Calculated properties

[PBE+D3(BJ)] SbGaSe2Te in R3m, sheet, 2 layers (remark: doubtful): work function Φ = 4.2 eV
[DFT-PBEsol] tetragonal ZrHfSi2O8 in I-4m2, no. 119, neutral Va_Si (site 2 of 2), periodic cell with 36 atoms: total magnetization of the cell = 4 μ_B, largest atomic spin magnetic moment = 0.507 μ_B
[DFT-PBEsol] trigonal scandium indium gallium nitride (ScInGaN3) in P3m1, no. 156: isotropic shear modulus μ (Hill approximation) = 105.8 GPa, VRH Young's modulus = 270.4 GPa, stiffness matrix element C11 = 375.8 GPa, stiffness matrix element C12 = 139.6 GPa
[PW91] L10 AuAg in P4/mmm, no. 123: electronic DOS in a window of about ±0.4 eV centered on the Fermi energy = 0.273 states/eV per atom, isotropic shear modulus μ (Hill approximation) = 27.28 GPa, VRH Young's modulus = 75.59 GPa, mixing energy relative to Ag and Au in the Fm-3m structure = -58.13 meV atom⁻¹
[PET-OMat-S (machine-learned potential)] tetragonal cesium rubidium hydride (CsRbH2) in P4/mmm, no. 123: E_mix (ref. RbH and CsH, both Fm-3m) = 10.21 meV atom⁻¹
[PET-MAD-S 1.6 (machine-learned potential)] tetragonal LaAgAl3 intermetallic in I4mm, no. 107, (100) face, 10.9 Å thick film: surface energy per unit area = 1.2 J m-2
[DFT-PBEsol] HfTiGeSi3 in C2, (100) surface, 4.3 Å film: mean nearest-neighbour (NN) spacing = 2.472 Å, slab thickness between the outermost nuclei = 2.539 Å, minimum atomic pair distance r_min = 2.403 Å
[DFT-r2SCAN] rhombohedral scandium indium oxide (ScInO3) in R-3, no. 148, (0001) face, 9.6 Å thick film: mean nearest-neighbour (NN) spacing = 2.065 Å, slab thickness between the outermost nuclei = 7.413 Å, minimum atomic pair distance r_min = 1.988 Å
[DFT-PBEsol] monoclinic TiGe2O6 in C2, no. 5: m_e* = 1.04 m_e
[r2SCAN+rVV10] rhombohedral GeSb2Se4 in R3m, no. 160 (remark: doubtful): m_e* = 0.17 m_e
[DFT-PBE] Zr2Ga in I4/mcm: electronic DOS in a window of about ±0.4 eV centered on the Fermi energy = 1.024 states/eV per atom
[vdW-DF2] rhombohedral boron nitride: average volume per atom = 10 A^3/atom [measured: BN (F-43m): volume = 5.91 Å³/atom (diffraction)]
[DFT-PBEsol] orthorhombic molybdenum chromium germanide (MoCr2Ge6) in C222, no. 21, (001) face, 20.0 Å thick film (remark: doubtful: it includes the strain energy of another functional's geometry): surface energy per unit area = 1.4 J m-2
[MACE-MPA-0 (machine-learned potential)] rhombohedral Zr2CN in R-3m, no. 166, neutral O_i, 28-atom host supercell, chemical potentials taken from the elemental phases: energy of formation = 0.1 eV
[DFT-r2SCAN] Hf3ZrO8 in P-42m, In substituting for Zr, 1 in 4: a-axis lattice constant = 5.086 Å, lattice parameter c = 5.209 Å, mean dopant-site bond length (CN = 4) = 2.101 Å, volumetric strain based on volume per atom = 0.734 %
[DFT-PBE] Ni8Mg3MnSn4 in Pm-3m: average volume per atom = 15 A^3/atom
[DFT-PBE] rhombohedral lithium tantalum niobium oxide (Li2TaNbO6) in R-3, no. 148: lowest zone-center optical phonon frequency (negative if imaginary) = -111.0 cm^-1, mean electronic dielectric constant ε_∞ = 5.879, long-wavelength index of refraction (isotropic average) = 2.425, n_e − n_o = 0.111
[DFT-PBE] rutile rhodium dioxide (001), 9.3 Å thick film: surface energy per unit area = 1.9 J m-2
[revPBE] Co in Fm-3m, (001) surface, 8.8 Å film: net magnetic moment μ = 1.7 μB/atom
[DFT-PBEsol] YFeNiSi2 in I-4m2: lowest zone-center optical phonon frequency (negative if imaginary) = 174.0 cm^-1
[DFT-PBEsol] monoclinic GaTi2SeS2 (100) in C2, no. 5, 10.6 Å thick film: electronic DOS in a window of about ±0.2 eV centered on the Fermi energy = 0.718 states/eV per atom
[DFT-PBEsol] tetragonal copper(I) tetraiodomercurate(II) in P-42m, no. 111: formation enthalpy = -0.4 eV atom⁻¹
[DFT-PBE] monoclinic In5BN6 in Cm, no. 8, neutral In_i, 36-atom host supercell, chemical potentials taken from the elemental phases: energy of formation = 3.7 eV
[r2SCAN+D3(BJ)] trigonal Hf2SSe2Te in P3m1, no. 156, Cl_S, 11.1% Cl-doped (remark: doubtful): electronic DOS in a window of about ±0.4 eV centered on the Fermi energy = 0.174 states/eV per atom
[DFT-PBEsol] rock-salt MgSe in Fm-3m, neutral O interstitial, 32-atom cell, Se-rich: energy of formation = -1.1 eV
[PBE+D3] orthorhombic LiSi2N3 (110) in Cmc21, no. 36, 4.6 Å thick film: IP = 5.2 eV
[DFT-PBEsol] TiSi2O6 in C2, Er substituting for Ti, 1 in 4: total magnetization of the cell = 4 μ_B, largest atomic spin magnetic moment = 3.063 μ_B
[DFT-PBEsol] HfZrAl6 in Cmcm (remark: doubtful: it relaxed to a cell whose proportions differ from the given one's by over 8%): formation enthalpy = -0.5 eV atom⁻¹
[DFT-PBE] tetragonal SnSiO4 (100) in P-421m, no. 113, 4.5 Å thick film: E_vac − E_CBM = 5.3 eV
[DFT-PBE] AlBN2, O_N (next to 2 B) in a sheet, 1/16 substitution: a-axis lattice constant = 2.784 Å, b = 4.999 Å, vertical height h between the lowest and highest atoms = 0.000 Å, mean dopant-site bond length (CN = 2) = 1.703 Å, per-atom area change ΔA/A_0 = 0.419 %
[optB88-vdW] rhombohedral CdPSe3 in R-3, no. 148: average volume per atom = 25 A^3/atom
[DFT-PBE] CsCNS in Pnma, (100) surface, 4.1 Å film: E_vac − E_CBM = 1.6 eV